DFT results

When CsMoO2F3 (Imma, no. 74) is calculated with HSE06, the computed band gap is 5.3 eV.

When MgMn4O8 (P-1, no. 2) is calculated with Boltzmann equation in r²SCAN+U (remark: without scattering by spins), the ratio of the lattice thermal conductivity in r2SCAN+U at 300 K in the best direction to that in the worst is 3.11, the lattice thermal conductivity in r2SCAN+U at 300 K in the worst direction is 5.30 W/(m K) and the mean lattice thermal conductivity at 300 K by the Boltzmann equation in r2SCAN+U is 11.52 W/(m K).

We ran r²SCAN on Ca2ScNi7P3 (I-4m2, no. 119) and found that its energy of formation is -0.7 eV per atom.

When In2Ga3As3S3 (P31m, no. 157) is calculated with r²SCAN, the net moment is 0.0 μB per atom.

When the (010) olivine-type NaYGeO4 surface is calculated with r²SCAN (remark: may be polar), the surface energy is 1.3 J/m².

We ran r²SCAN+rVV10, from the Fermi surface on MgAu2 (Cmcm, no. 63) and found that its mean plasma frequency is 6.97 eV.

When nitratine (nitrate of soda) (R-3c, no. 167) is calculated with r²SCAN, the energy of formation is -1.0 eV per atom. When it is measured, the formation enthalpy is -467.9 kJ/mol, or -0.9699 eV/atom (298 K).

We ran r²SCAN on ZrTi3N (Pm-3m, no. 221) and found that its energy of formation is -0.7 eV per atom.

When CaFeOSe (Pnma) is calculated with r²SCAN, quasi-harmonic to first order, the mean linear thermal expansion at 300 K by r2SCAN is 9.1 10⁻⁶/K, the mean linear thermal expansion from 300 to 1000 K by r2SCAN is 10.1 10⁻⁶/K, the mean Grüneisen parameter at 300 K by r2SCAN is 0.89 and the thermal pressure coefficient at 300 K by r2SCAN is 1.73 MPa/K.

When Ti3NbIr2 (Cmmm, no. 65) is calculated with r²SCAN, the ratio of the second-greatest to the greatest of the three principal plasma energies is 0.89, the share of sunlight that a flat surface absorbs is 37 %, the transmittance of daylight through a film 10 nm thick is 13 %, the plasmonic quality −ε1/ε2 at 633 nm is 0.15, the reflectance at 633 nm is 67 % and the contrast of the reflectance between polarisations at 633 nm is 4 points.

When spinel MgV2O4 (Fd-3m) is calculated with r²SCAN, the largest atomic moment is 1.48 μB, the magnetisation is 0.00 T and the lead of parallel spins over the best other order is -33 meV per magnetic atom. Experimentally, it has an ordered moment of 0.47 μB (for V, the component along c, at a low temperature, by neutron diffraction, on a single crystal).

We ran the bands' velocities (r²SCAN, with PBEsol's spin-orbit correction) on Zr3TlO (Cmcm, no. 63) and found that its plasma energy in r2SCAN, with any correction for spin-orbit coupling is 2.96 eV.

When Ta2Co6C (Fm-3m, no. 225) is calculated with r²SCAN, the largest atomic moment is 0.51 μB, the magnetisation is 0.00 T, the size of the spin polarisation at Fermi level is 0.00 % and the lead of parallel spins over the best other order is -4 meV per magnetic atom.

When HgAl2Te4 (I-4) is calculated with r²SCAN, the lattice thermal conductivity in its best direction at 300 K by the Boltzmann equation in r2SCAN is 1.87 W/(m K) and the rise in the lattice thermal conductivity in r2SCAN at 300 K with one isotope of each element is 0.73 %.

When stannous telluride (SnTe) (Pnma, no. 62) is calculated with r²SCAN+rVV10, the computed band gap is 0.3 eV. As measured, SnTe (Fm-3m) has a band gap of 0.18 eV.

We ran r²SCAN, from the optical spectrum on La6Rh3Pd (P21/m) and found that its plasma energy of the free electrons is 1.88 eV.

When dysprosium oxide fluoride (DyOF) (R-3m, no. 166) is calculated with HSE06, without spin-orbit coupling (remark: 4f levels left out), the computed band gap in the photodiode is 6.66 eV.

We ran PBEsol, on the structure from r²SCAN+U on rhombohedral bismuth iron oxide and found that its electronic permittivity in PBEsol is 12.59.

We ran r²SCAN+DMFT at 600 K with no U on the anions, paramagnetic, from the conductivity under 0.5 eV on Ti2SnN (P63/mmc) and found that its plasma energy of the conductivity under 0.5 eV by DMFT is 5.27 eV.

We ran PBEsol, with HSE06's band energies on ordered Sr0.25Ca0.75O (Cmmm, no. 65) (carriers: electrons) and found that its electron mobility from full matrix elements, along the best axis is 63 cm²/(V s), its weighted electron mobility, the mobility times the density-of-states mass to the power 3/2 is 37 cm²/(V s), its momentum relaxation time of electrons is 20 fs, its size of the Seebeck coefficient with 10¹⁸ electrons per cm³, by that model is 440 μV/K, its acoustic phonons' share of the electrons' resistance, to the nearest 5% is 0.00 % and its electrons' density-of-states mass on HSE06's bands is 0.75 mₑ.

When CuAs2O6 (C2/m, no. 12) is calculated with r²SCAN+U, the bulk modulus is 163 GPa.

We ran PBEsol on the (0001) surface of Zr3O (R-3c) and found that its surface energy is 2.0 J/m².

We ran r²SCAN+rVV10 on Sc2InS (P6_3/mmc, no. 194) and found that its energy of formation is -1.3 eV per atom.

We ran r²SCAN on the (110) zinc-blende magnesium monoxide surface and found that its ionization potential is 5.8 eV. Experiment gives MgO (Fm-3m) an ionisation energy of 6.7 eV (MIES).